Simulation summary

- TiNi5Al4 [P4/mmm]: MACE-MPA-0 (machine-learned potential) atomic volume 12.3 A^3/atom
- Al3As2Sb [P3m1]: SCAN atomic volume 24.9 A^3/atom
- CaB2ZrS3O3 [P1]: HSE06 atomic volume 15.4 A^3/atom
- L10 VPt, (100) biaxial strain, ε = +1.5%: GGA-PBEsol atomic volume 14.1 A^3/atom [measured: unstrained VPt (P4/mmm): volume = 14.08 Å³/atom (diffraction)]